Within DFT-HSE06, AlSn2TaO6 (Fm-3m) (on the lattice of ScSn2TaO6) (remark: doubtful) is found to have a k at 589 nm of 0.000.

Within PET-OMat-S (machine-learned potential), Ca₂PH (P4/nmm, tetragonal) is found to have an elastic stiffness constant C44 of 29.72 GPa, a Hill-averaged Poisson ratio of 0.238, a longitudinal sound velocity v_l (polycrystalline) of 6.239 km/s, a transverse sound velocity v_t of the polycrystalline aggregate of 3.656 km/s and a Debye temperature from elastic constants of 451.3 K.

Within DFT-PBEsol, full-Heusler MnCo₂Ge (+1.5% biaxial strain parallel to (001)) is found to have an atomic volume of 11.4 Å^3/atom.

Within r²SCAN+rVV10, silver niobium oxide (Ag₃NbO₄) (I4̄2m, tetragonal) is found to have a formation energy per atom of -1.27 eV atom⁻¹.

BaMg₂P₂O₈ (P3̄, trigonal) (-3% biaxial strain parallel to (0001)) was studied in DFT-HSE06, where its calculated direct band gap equals 6.806 eV, its E_strain equals 10.84 meV per atom and its avg. in-plane stress (+ = tension) equals -3.628 GPa.

Within vdW-DF-cx, intermetallic Mo₃Pt₂Cu₃ (R32, rhombohedral) is found to have a DOS near E_F (about ±0.2 eV) of 0.556 states/eV per atom.

Within DFT-PBEsol, Al₆N₅P (R3, rhombohedral) is found to have a formation energy per atom of -1.20 eV atom⁻¹.

scandium titanium oxide (Sc₂TiO) (P6₃/mmc, hexagonal) (-1% biaxial strain parallel to (0001)) was studied in BEEF-vdW, where its atomic volume equals 15.8 Å^3/atom.

C₁₆H₆S₆ (C2/c, monoclinic) (under an applied pressure of 3 GPa) was studied in r²SCAN+D3(BJ), where its softest optical mode frequency at q = 0 (negative if unstable) equals 42.88 cm^-1.

Within DFT-r2SCAN, Al₃Y₃AgCuCd (P6̄, hexagonal) is found to have a DOS near E_F (about ±0.2 eV) of 0.456 states/eV per atom.

nickel aluminum chloride (NiAlCl₆) (C2/m, monoclinic) was studied in DFT-HSE06, where its calculated band gap equals 0.98 eV.

potassium gold chloride (KAuCl₄) (C2/c, monoclinic) was studied in MACE-MPA-0 (machine-learned potential), where its formation energy per atom equals -1.05 eV atom⁻¹. Experiment gives KAuCl4 (P21/c) a formation enthalpy of -609 kJ/mol (isoperibol solution calorimetry).

intermetallic Pd₅AuBi₄ (Immm, orthorhombic) was studied in MACE-MPA-0 (machine-learned potential), where its polycrystalline shear modulus in the Voigt-Reuss-Hill approximation equals 14.22 GPa, its isotropic Young's modulus in the Voigt–Reuss–Hill (VRH) scheme equals 40.42 GPa, its Hill-averaged Poisson ratio equals 0.421, its longitudinal sound velocity v_l (polycrystalline) equals 2.950 km/s, its transverse sound velocity v_t of the polycrystalline aggregate equals 1.091 km/s and its Debye temperature from elastic constants equals 132.1 K.

Within DFT-r2SCAN, LaTiNO₂ (I2₁2₁2₁, orthorhombic) (+2% biaxial strain parallel to (001)) is found to have a longest N bond length in the first coordination shell of 1.959 angstrom and an ε_zz (z normal to the (001) plane) of -1.288 %.

Within SCAN, CVMo (P3m1, trigonal) (remark: doubtful: it includes the strain energy of another functional's geometry) is found to have a formation energy per atom of -0.30 eV atom⁻¹.

Rb₂WBr₂I₄ (I4/mmm, tetragonal) was studied in DFT-r2SCAN (remark: doubtful: a missing or small moment may come from starting with too little spin, or none), where its DOS near E_F (about ±0.2 eV) equals 1.125 states/eV per atom.

Hg₂STe (Pmc2₁, orthorhombic) was studied in DFT-PBEsol, where its formation energy per atom equals -0.15 eV atom⁻¹.

Within DFT-PBEsol, mercury thallium aluminum chloride (Hg₂TlAlCl₄) (Cm, monoclinic) is found to have a hole conductivity effective mass (directional harmonic mean) of 0.209 mₑ, a polycrystalline shear modulus in the Voigt-Reuss-Hill approximation of 3.17 GPa, an isotropic Young's modulus in the Voigt–Reuss–Hill (VRH) scheme of 8.54 GPa, a Hill-averaged Poisson ratio of 0.347, a longitudinal sound velocity v_l (polycrystalline) of 1.611 km/s and a transverse sound velocity v_t of the polycrystalline aggregate of 0.779 km/s.

Within PET-OMat-S (machine-learned potential), Al₄NP₂Sb (Amm2, orthorhombic) is found to have a formation energy per atom of -0.38 eV atom⁻¹.

silver bismuth selenide (Ag₃BiSe₄) (I4̄2m, tetragonal) was studied in DFT-r2SCAN, where its ρ_calc equals 6.227 g cm⁻³, its mean nearest-neighbor separation equals 2.625 angstrom, its lattice parameter a equals 6.106 angstrom, its lattice parameter c equals 12.14 angstrom and its shortest interatomic distance involving Bi equals 2.713 angstrom.

C₈H₆Te₂ (P2₁/c, monoclinic) was studied in rVV10, where its B_0 equals 13 GPa.

In2Al6As7P (P3m1) was studied in SCAN+rVV10, where its atomic volume equals 23.7 Å^3/atom.

Ga₄P₃F₃ (Cm, monoclinic) was studied in DFT-PBEsol (remark: doubtful: the cells may differ in a second way, such as a distortion that only some of them made, so their differences needn't come from the stated change), where its hole conductivity effective mass (directional harmonic mean) equals 0.299 mₑ.

Within DFT-PBEsol, zirconium niobium manganese germanide (ZrNbMn₂Ge₂) (P4mm, tetragonal) (using the ZrNbV₂Ge₂ cell parameters) is found to have a DOS near E_F (about ±0.2 eV) of 0.634 states/eV per atom, a DOS spin polarization near E_F of 7.62 % and a highest spin moment of any atom of 2.192 Bohr magnetons.